Calculated properties

PBE+SOC gives face-centered cubic Pd (at 1.5 gigapascals) an average DOS within approximately ±0.2 eV of the Fermi level of 2.103 states/eV per atom and a mean Fermi velocity ⟨v$_{F}$⟩ of 2.839 10⁵ m/s.

DFT-PBEsol gives ZrSi2-type HfGe$_{2}$ ((001) plane strained biaxially by -1%) an average DOS within approximately ±0.2 eV of the Fermi level of 0.274 states/eV per atom, a strain-induced change in total energy of 2.598 meV per atom and a mean in-plane stress σ$_{∥}$ (positive = tensile) of -2.202 GPa.

DFT-PBE predicts that RhCoPt$_{2}$ (C2/m, no. 12) has an average DOS within approximately ±0.2 eV of the Fermi level of 1.394 states/eV per atom, a mean Fermi velocity ⟨v$_{F}$⟩ of 3.040 10⁵ m/s, a DOS spin polarization near E$_{F}$ of -16.17 % and a largest local magnetic moment (spin contribution) of 1.957 Bohr magnetons.

DFT-PBE predicts that Sr$_{2}$TiNbO$_{6}$ (P4/mmm, no. 123) has an average DOS within approximately ±0.2 eV of the Fermi level of 0.194 states/eV per atom.

DFT-PBE predicts that Pt2Mo-type VNi2 (Immm) (+1.5% biaxial strain in the (010) plane) has an average DOS within approximately ±0.2 eV of the Fermi level of 0.867 states/eV per atom and a mean Fermi velocity ⟨v$_{F}$⟩ of 3.336 10⁵ m/s.

SCAN gives ordered Mg$_{0.25}$Cd$_{0.25}$Zn$_{0.5}$O (P4mm, no. 99) an average DOS within approximately ±0.2 eV of the Fermi level of 0.058 states/eV per atom.

DFT-PBEsol gives LaCrGe$_{3}$ (P6$_{3}$/mmc, no. 194) ((11$\bar{2}$0) plane strained biaxially by +3%) an average DOS within approximately ±0.2 eV of the Fermi level of 0.472 states/eV per atom, a DOS spin polarization near E$_{F}$ of 16.64 % and a largest local magnetic moment (spin contribution) of 2.207 Bohr magnetons. In the lab, unstrained LaCrGe3 (hexagonal BaNiO3-type, P63/mmc) shows an ordered moment of 1.25 μB (for Cr).

DFT-r2SCAN gives MnFe (P4/mmm, no. 123) ((100) plane strained biaxially by -4.5%) (remark: doubtful) an average DOS within approximately ±0.2 eV of the Fermi level of 1.369 states/eV per atom and a mean Fermi velocity ⟨v$_{F}$⟩ of 3.529 10⁵ m/s.